Calculated properties

CsAlW2O8 in P-3m1 by r2SCAN+rVV10 -> net magnetization 0.0 Bohr magnetons per atom
PdGe₁₁O₂₄ in C2/c by r2SCANh -> net magnetization 0.0 Bohr magnetons per atom
Sn₄Cu₅Ni₂Sb₄ in Cm by r²SCAN -> net magnetization 0.0 Bohr magnetons per atom
LaRu2SiN in Cmcm by r²SCAN -> net magnetization 0.0 Bohr magnetons per atom
Al₄Sb₂Te₂Se in Cm by r2SCAN+rVV10 -> net magnetization 0.0 Bohr magnetons per atom
Sn₃TiCa₄O₁₂ in R3̄ by r²SCAN -> net magnetization 0.0 Bohr magnetons per atom
CsCl-type CoFe by r²SCAN -> net magnetization 2.4 Bohr magnetons per atom; vs experiment: saturation moment per atom 2.42 μB (magnetization)
Sb₉Te₄ in R3̄m by r2SCAN+D4 -> net magnetization 0.0 Bohr magnetons per atom
hafnium silicon selenide in I4/mmm by r2SCAN+rVV10 -> net magnetization 0.0 Bohr magnetons per atom
Bi₇Cu₈GaP₁₆Se₄₈ in C2 by HSE06+D3 -> net magnetization 0.0 Bohr magnetons per atom
LaZnAsO in R-3m by r2SCAN+rVV10 -> net magnetization 0.0 Bohr magnetons per atom
Al₂La₈Ba₂O₂N₃ in P4/mmm by r²SCAN -> net magnetization 0.0 Bohr magnetons per atom
TlTiB in Cmcm by r²SCAN -> net magnetization 0.0 Bohr magnetons per atom
Sc2ReSi2 in C2/m by r²SCAN -> net magnetization 0.0 Bohr magnetons per atom
Zr₂Cr₂SiO₁₂ in Pbcn by r²SCAN -> net magnetization 0.0 Bohr magnetons per atom
SnNa₂S₃ in C2/m by r²SCAN -> net magnetization 0.0 Bohr magnetons per atom
Ga₂Ti₄C₃ in R3̄m by r²SCAN -> net magnetization 0.0 Bohr magnetons per atom
Ga₂GeSe in I4̄2d by r²SCAN -> net magnetization 0.0 Bohr magnetons per atom
PbNb₄Sc₄C₆ in P2/m by r²SCAN -> net magnetization 0.0 Bohr magnetons per atom
V₆KSi₈O₂₄ in C2/m by r²SCAN (remark: the magnetic order is undecided) -> net magnetization 0.1 Bohr magnetons per atom
RbLiY2Ge2S6 in P21/m by r2SCAN+rVV10 -> net magnetization 0.0 Bohr magnetons per atom
TlTiSbO6 in P312 by r²SCAN -> net magnetization 0.0 Bohr magnetons per atom
Ni2ZnGe3 in P-4m2 by r²SCAN -> net magnetization 0.0 Bohr magnetons per atom
Mo₃TlSe₃ in P6₃/m by r²SCAN -> net magnetization 0.0 Bohr magnetons per atom